Simulation summary

## KV4Ni3O12 in R-3
PBE+U results
net magnetic moment μ: 0.15 μB per atom

## Ni2Cu3Al3 in C2/m, +1.5% biaxial strain in the (010) plane
DFT-LDA results
density of states within about 0.2 eV of the Fermi energy: 0.326 states/eV per atom
elastic strain energy: 3.638 meV atom⁻¹
mean in-plane normal stress in the tension-positive convention: 2.902 GPa

## ZrTiNbN3 in P3m1, +3.6% shear strain between [11-20] and [0001]
r2SCAN meta-GGA results
density of states within about 0.2 eV of the Fermi energy: 0.386 states/eV per atom

## TaV2 Laves phase in Fd-3m
r2SCAN meta-GGA results
density of states within about 0.2 eV of the Fermi energy: 1.293 states/eV per atom
shear modulus (VRH average): 26.96 GPa
aggregate Young's modulus Y (VRH): 77.53 GPa
C11: 259.1 GPa
C12: 182.1 GPa
C44: 21.17 GPa
experimental value: shear modulus = 47.8 GPa (10 K, resonant ultrasound spectroscopy); TaV2 (alloy, Im-3m): Young's modulus = 143.8 GPa (295 K, resonant ultrasound spectroscopy)

## SnCSi6 in R3m
PW91 results
density of states within about 0.2 eV of the Fermi energy: 0.085 states/eV per atom

## ZrTiSi4 in Amm2, +2.4% biaxial strain in the (001) plane
GGA-PBEsol results
unit cell dimension a: 3.694 Å
lattice parameter b: 3.679 Å
length of lattice vector c: 13.76 Å
calculated density: 4.465 g/cm^3
mean NN distance: 2.575 Å
minimum first-shell distance around Si: 2.435 Å

## MnZnSe2 in P3m1
GGA-PBE results
largest local magnetic moment (spin contribution): 4.240 μB

## AgNaBeF4 in P63
GGA-PBEsol results
remark: doubtful
hole effective mass (harmonic mean over directions): 7.085 mₑ

## NaCaNiF6 in P-31c
PBE+U results
formation energy per atom: -2.96 eV atom⁻¹

## Ba2ZrTiO6 in P4mm
SevenNet-0 (machine-learned potential) results
cell volume per atom: 14.5 Å3/atom

## WS2 in P63/mmc, -2.4% biaxial strain in the (0001) plane
HSE06@PBE results
calculated Eg: 1.39 eV
experimental value: unstrained WS2 (2H, P63/mmc): band gap = 1.4 eV (bulk, indirect)

## SnGe2Si2 in R3m, -1.2% biaxial strain in the (0001) plane
PET-OMAD-S (machine-learned potential) results
elastic strain energy: 2.540 meV atom⁻¹
mean in-plane normal stress in the tension-positive convention: -1.409 GPa